Calculations on Cu2GaAl2 (P-3m1) with HSE06 (remark: without LO-TO splitting) yield a highest-frequency Γ mode without LO–TO splitting of 338 cm-1.

With MN12-SX, we obtain for SrAgAsO4 (Cmcm) a calculated lowest direct bandgap of 3.961 eV.

Calculations on Ni5Cu (P4/mmm) with r2SCAN yield a ΔE_f of 0.0 eV/atom.

With HSE06, we obtain for strontium hexafluorotitanate (R-3m) a calculated lowest direct bandgap of 6.708 eV.

With r2SCAN, we obtain for Ga3AlN2As2 (Cm) a d_min(Ga–first shell) of 1.959 Å and a maximum distance from Ga to its first-shell neighbors of 2.436 Å.

Calculations on K2NbAsO6 (Fm-3m) with PBEsol yield an effective mass of electrons of 0.35 m_e.

With LDA, we obtain for WTaRuNi (Pmmm) (on the lattice of WMoRuNi) a total magnetic moment per atom of 0.0 Bohr magnetons per atom.

With r²SCAN+rVV10, we obtain for SnCdSeTe (Pmc21) an electronic DOS in a window of about ±0.2 eV centered on the Fermi energy of 0.130 states/eV per atom.

Calculations on zinc silicate (I-42m) with LDA yield a mean atomic volume of 12 Å^3/atom. In the lab, Zn2SiO4 (R-3) shows a volume of 12.52 Å³/atom (diffraction).

With PBEsol, we obtain for full-Heusler TaFe2Al a mean atomic volume of 12 Å^3/atom.

With AM05, we obtain for TaNiGa (P-62m) an electronic DOS in a window of about ±0.2 eV centered on the Fermi energy of 0.474 states/eV per atom.

Calculations on Cd2Hg2SeS2Te (Pm) with SevenNet-l3i5 (machine-learned potential) yield a mean atomic volume of 30 Å^3/atom.